Computed values

rev-vdW-DF2 predicts that orthorhombic TiS5 (Cmcm) has a mean atomic volume of 20 Å³ per atom. HSE06+D3 gives stannite CuZn2InS4 (I-42m) a calculated smallest valence-to-conduction band separation at the same k-point of 2.20 eV, a calculated band gap with SOC of 2.20 eV, a mass per unit volume of 4.55 g/cm3 and an energy above the convex hull of competing phases of 3 meV atom⁻¹. r²SCAN+rVV10 gives tetragonal TiTe4 (P4/mcc) a net magnetization of 0.0 μB per atom. DFT (r2SCAN) predicts that orthorhombic Pt3Cu (Cmmm) has a bulk modulus of 248 GPa. DFT (r2SCAN) gives PbZr4S8 (R-3m) a mean atomic volume of 25 Å³ per atom. r²SCAN+U gives a neutral vacant vanadium site (Va_V) in monoclinic Zn4V2O9 (P2_1) a M_tot(with vacancy) − M_tot(pristine) of 1 μB. DD-r²SCANH predicts that glaserite-type K3ScV2O8 has a DD-r²SCANH direct–fundamental gap difference E_g,dir − E_g of 0.08 eV. DFT (r2SCAN) gives chalcopyrite CuInSe2 (I-42d) a mean atomic volume of 25 Å³ per atom. Measurements on CuInSe2 (I-42d) find a volume of 24.26 Å³/atom (diffraction).